Simulation summary

Task: estimate the r2SCAN+rVV10 result for P63/mmc Zr(10-11) on P63/mmc MoTe2(0001) (remark: this method failed a lab check: work of separation).
Answer: work of separation 1.59 J/m²

Q: What does r2SCAN+rVV10 give for an Al(100)/InSbS₃(001) junction (remark: this method failed a lab check: work of separation)?
A: The work of separation is 0.882 J/m².

Q: What does r2SCAN+rVV10 give for a bcc W(110)/Bi₂S₃(100) junction?
A: The shortest distance across is 2.36 Å and the interface dipole is -0.177 eV.

Task: estimate the r2SCAN+rVV10 result for a V₃B₂(100)/Ga₂AsP(100) [zincblende (110)] junction (remark: this method failed a lab check: work of separation).
Answer: work of separation 3.05 J/m²

Task: estimate the r2SCAN+rVV10 with HSE06 band edges result for a Pt(111)/LiCoO₂(0001) stack (remark: this method failed a lab check: a barrier's change between two metals on one substrate).
Answer: electron barrier 2.51 eV and hole barrier 1.75 eV

Q: What does r2SCAN+rVV10 give for a Rb₂HgO₂(001)/Ag₃PO₄(100) junction?
A: The work of separation is 0.585 J/m², the shortest distance across is 2.17 Å and the interface dipole is -2.43 eV.

Task: estimate the r2SCAN+rVV10 result for a SnS₂(0001)/ZnO(0001)A junction.
Answer: work of separation 0.757 J/m², shortest distance across 1.59 Å and interface dipole 0.653 eV

Q: What does r2SCAN+rVV10 give for a Cu₂ZnGeSe₄(001)/MgSe(100) junction?
A: The work of separation is 0.768 J/m², the shortest distance across is 2.54 Å and the interface dipole is 0.407 eV.

Q: What does r2SCAN+rVV10 give for the Pt(001)/In₂O₃(0001) (corundum type) interface?
A: The spacing is 1.20 Å.

Task: estimate the r2SCAN+rVV10 result for Fm-3m Al(111) on Pca21 HfO2(210) (remark: this method failed a lab check: work of separation).
Answer: work of separation 1.21 J/m²

Q: What does DFT (r2SCAN) give for C49 zirconium disilicide?
A: The density is 4.87 g/cm³, the energy above competing phases is -4 meV/atom, the cohesive energy is 5.67 eV/atom and the states at Fermi level is 0.21 per eV per atom.
As measured, it has a density of 4.87 g/cm³ (orthorhombic).

Task: estimate the r2SCAN+rVV10 result for a Si₃Ge(112) [diamond structure (110)]/CdF₂(110) junction.
Answer: work of separation 1.97 J/m², shortest distance across 1.67 Å and interface dipole 1.36 eV

Q: What does HSE06 with spin-orbit coupling where it matters, over all directions give for AlGeTe₃ (P-31m, No. 162)?
A: The electron effective mass is 0.43 m_e.

Q: What does DFT (r2SCAN) give for Sc₂Si₂O₇ (scandium disilicate) (P2₁/c, No. 14)?
A: The volume is 11.4 Å³/atom.
Experimentally, Sc2Si2O7 (C2/m) has a volume of 11.47 Å³/atom (diffraction).

Task: estimate the r2SCAN+rVV10 with HSE06 band edges result for CuInS₂(110) on top of GaSb(110).
Answer: valence offset (film less substrate) -0.733 eV and conduction offset (film less substrate) -0.159 eV

Task: estimate the r2SCAN+rVV10 result for an Ir₂P(100)/Ru(10-10) junction.
Answer: work of separation 5.59 J/m², shortest distance across 2.54 Å and contact potential 0.498 eV